Simulation summary

Compound, Symmetry, Case, Functional, Remark, net magnetic moment μ [Bohr magnetons per atom], observed
MnHfF6, "Fm-3m, cubic", -, HSE06, -, 0.62, -
NdSeF, "Cmme, orthorhombic", at the lattice parameters of NdTeF, N12, -, 0.00, -
Nb6Mn4CoPd, "I4/mmm, tetragonal", -, PBEsol, -, 0.10, -
Sc3CoPd2Ag3Zn3, "Imm2, orthorhombic", -, HSE12s, -, 0.13, -
FeIr2Rh, "I-4m2, tetragonal", at a pressure of 4 GPa, r²SCAN+rVV10, -, 0.89, -
Eu4SSe2Te, "Cmmm, orthorhombic", -, WC, -, 3.48, -
VTa5Pt2, "P-4m2, tetragonal", -, LAK, -, 0.11, -
NbFePt2, "P4/mmm, tetragonal", at the lattice parameters of NbZnPt2, LDA (VWN), -, 0.26, -
Rb4RuO4, "C2/m, monoclinic", -, r²SCAN+rVV10, -, 0.22, -
NiPtAl2, "Fm-3m, cubic", at the lattice parameters of NiCuAl2, LDA, -, 0.00, -
FeAuF6, "R-3, rhombohedral", +0.8% (10-10) biaxial strain, r²SCAN+rVV10, -, 0.38, -
V2MoS5Te, P3m1, -, HSE06+D3(BJ), -, 0.23, -
Hf3VN4, "Pmmm, orthorhombic", -, r²SCAN+rVV10, -, 0.27, -
RbNiAsF6, "P3, trigonal", -, r²SCAN+rVV10, -, 0.22, -
Mg3Mn3Se4Te2, "P3m1, trigonal", +3% (0001) biaxial strain, v2-sregTM, not the ground state, 1.25, -
tetragonal diiron boride, "I4/mcm, tetragonal", -, r²SCAN+rVV10, -, 1.54, saturation moment per atom = 1.27 μB (extrapolated to 0 K)
RbCrF6, "R-3, rhombohedral", -, r2SCAN, -, 0.12, -
Ti2MnFePt4, Cmmm, -, r2SCAN, -, 0.84, -
MnBeZn2O4, "I-42m, tetragonal", -, PBEsol+SOC, -, 0.62, -
MgTi2Sn, "P4/mmm, tetragonal", at the lattice parameters of MgSc2Sn, revTPSS, doubtful, 0.21, -
D022 VPt3, I4/mmm, +1.5% uniaxial strain along [110], PBEsol, -, 0.10, "unstrained VPt3 (I4/mmm): saturation moment per atom = 0.025 μB (4.2 K, high-field magnetization to 150 kOe)"
Hf2VC, "P63/mmc, hexagonal", -, r²SCAN+D3(BJ), -, 0.39, -
LiFeF4, I-4, -, PBEsol+U, -, 0.83, -
defect chalcopyrite manganese gallium selenide, -, -, PBEsol+SOC, -, 0.71, -
Mg2NiAu, "Fm-3m, cubic", at the lattice parameters of Mg2NiCu, r2SCAN, -, 0.00, -
La2FeAlO6, "I4/m, tetragonal", -, PBEsol+U, not the ground state, 0.50, -
Ti2CuZn, "Cmmm, orthorhombic", -, PBEsol, -, 0.21, -
Sr2EuAl, P4mm, -, r2SCAN, -, 1.88, -
GdScO2, "R-3m, rhombohedral", at a pressure of 4 GPa, HSE06, -, 1.75, -
MnCoNi10, "C2/m, monoclinic", -, WC, -, 0.92, -
FePbF6, "R-3, rhombohedral", at the lattice parameters of FeSnF6, HSE06, -, 0.50, -
Ba2ScRuO6, "R-3m, rhombohedral", at the lattice parameters of Ba2LaRuO6, PBEsol, -, 0.30, -